First-principles data

CsAlSeTe (space group Fmmm)
functional: PBEsol
hole mass (harmonic mean over directions): 0.480 m_e

MgGdCu5 (space group Pnma)
functional: PBE+U
largest spin moment on one atom: 6.930 μB

trigonal Ti3Mo3Al2C4 (space group No. 156), external pressure of 2.5 GPa
functional: r²SCAN
lattice constant a: 3.019 Å
lattice constant c: 18.59 Å
density: 6.038 g/cm³
mean distance to the nearest neighbour: 2.213 Å
shortest distance from C to its first shell of neighbours: 2.067 Å
longest distance from C to its first shell of neighbours: 2.212 Å

2H-WSSe, [1-100]–[11-20] shear strain: +3%
functional: r2SCAN+rVV10
energy relative to the unstrained cell: 4.831 meV/atom
shear stress: 2.660 GPa

orthorhombic Sn2CSe6 (space group No. 21), external pressure of 1.5 GPa
functional: PBE
volume: 33.9 Å³/atom

monoclinic RbKBi2O4 (space group No. 5)
functional: SevenNet-0+D3(BJ) (machine-learned potential)
shear modulus (Hill average): 15.73 GPa
Young's modulus (Hill average): 39.62 GPa
Poisson's ratio (Hill average): 0.260
longitudinal speed of sound in a polycrystal: 2.788 km/s
transverse speed of sound in a polycrystal: 1.589 km/s
elastic Debye temperature: 193.0 K

trigonal ordered SnS1.5Se0.5 (space group No. 156), (0001) in-plane biaxial strain of -3.6%
functional: r2SCAN+D3(BJ)
volume: 22.6 Å³/atom

orthorhombic Te2MoO9 (space group No. 65)
functional: MACE-MPA-0 (machine-learned potential)
shear modulus (Hill average): 91.10 GPa
Young's modulus (Hill average): 222.1 GPa
Poisson's ratio (Hill average): 0.219
longitudinal speed of sound in a polycrystal: 7.473 km/s
transverse speed of sound in a polycrystal: 4.483 km/s
elastic Debye temperature: 597.2 K

orthorhombic Si4C3Ge (space group No. 38), -1% strain applied along the [001] axis
functional: r²SCAN
longest distance from Ge to its first shell of neighbours: 2.217 Å
mean transverse strain: 0.270 %

WRe3S4Te4 (space group R3m)
functional: PBE
remark: doubtful
density of states within about 0.4 eV of the Fermi level: 0.257 states/eV per atom

HfTiN2 (space group P4/mmm), +1.2% shear strain between [100] and [001]
functional: vdW-DF
density of states within about 0.2 eV of the Fermi level: 0.445 states/eV per atom
mean Fermi velocity: 6.852 10⁵ m/s
energy relative to the unstrained cell: 0.604 meV/atom
shear stress: 1.509 GPa

WC-type molybdenum mononitride (space group No. 187)
functional: PET-OMat-S (machine-learned potential)
remark: doubtful: it includes the strain energy of another functional's geometry
energy of formation: -0.40 eV/atom
experiment: MoN (phase not stated): formation enthalpy -17 kcal/mol

MnSiN2 (space group Pna21), spins ferromagnetic
functional: vdW-DF-cx
net moment: 1.25 μB/atom

Mg5Se2Te3 (space group R3m)
functional: PET-MAD-S 1.6 (machine-learned potential)
energy of formation: -1.22 eV/atom

tetragonal CoZrP2 (space group No. 129)
functional: SevenNet-0 (machine-learned potential)
volume: 14.5 Å³/atom

L12 LaPd3 (space group Pm-3m), -1% biaxial strain in the (001) plane
functional: PBE
theoretical band gap: 0.00 eV
experiment: unstrained LaPd3 (Pm-3m): band gap 0 eV (a metal, no gap)

ScN (space group P63/mmc), -0.75% biaxial strain in the (0001) plane
functional: optB88-vdW
theoretical smallest direct gap: 1.164 eV
experiment: unstrained ScN (rock-salt, Fm-3m): smallest direct gap 2.1 eV

cubic HfS2 (hafnium disulphide) (space group No. 227)
functional: PBEsol
density: 6.091 g/cm³
mean distance to the nearest neighbour: 2.528 Å
lattice constant a: 10.19 Å
mean distance from the Hf site to its 6 nearest neighbours: 2.528 Å
experiment: HfS2 (hexagonal, P-3m1): density 6.03 g/cm³ (theoretical density)

tetragonal ZnSe (zinc(II) selenide) (space group No. 129)
functional: PBE+D3(BJ)
static permittivity: 12.7
experiment: ZnSe (phase not stated): static permittivity 9.1 (single crystal, low frequency, cubic)

Bi5SbTe9, sheet, biaxial strain ε∥ = -1%
functional: LDA
theoretical smallest direct gap: 1.150 eV

trigonal MgSiAs2 (magnesium silicon arsenide) (space group No. 156)
functional: PET-OMAD-S (machine-learned potential)
remark: without LO-TO splitting
top optical phonon: 428 cm-1

orthorhombic WFe (space group No. 65), (001)-plane biaxial strain: -3.6%, cell clamped out of plane
functional: r²SCAN
net moment: 0.00 μB/atom

cubic potassium bismuthide
functional: SCAN
remark: without LO-TO splitting
top optical phonon: 108 cm-1

double perovskite barium nickel tungstate
functional: PBEsol
volume: 13.0 Å³/atom
experiment: volume 13.11 Å³/atom (diffraction)

monoclinic TaNbO5 (space group No. 6), uniaxial [001] strain of +2%, laterally clamped
functional: LDA
longest distance from O to its first shell of neighbours: 2.274 Å

α-cristobalite silicon dioxide (space group No. 92)
functional: r²SCAN
remark: doubtful: it includes the strain energy of another functional's geometry
energy relative to the P213 structure: -3.06 meV/atom

Ir3Ge7-type molybdenum antimonide, +1% strain applied along the [111] axis
functional: TPSS
density of states within about 0.4 eV of the Fermi level: 0.835 states/eV per atom

orthorhombic ordered Ge0.25Si0.75O2 (space group No. 71), [010]–[100] shear strain: +4.5%
functional: PBEsol
remark: without LO-TO splitting
top optical phonon: 907 cm-1

monoclinic ZrWS4 (space group No. 10), external pressure of 1 GPa
functional: LDA
density of states within about 0.2 eV of the Fermi level: 0.520 states/eV per atom

cubic W (tungsten) (space group No. 229)
functional: r²SCAN
density of states within about 0.2 eV of the Fermi level: 0.393 states/eV per atom
mean Fermi velocity: 8.665 10⁵ m/s

TiVS2Se2 (space group P3m1)
functional: PBE+D3(BJ)
largest spin moment on one atom: 0.809 μB

ScInAl2N4 (space group I-4), -1% biaxial strain in the (001) plane
functional: PBE
strain normal to the (001) plane: 1.327 %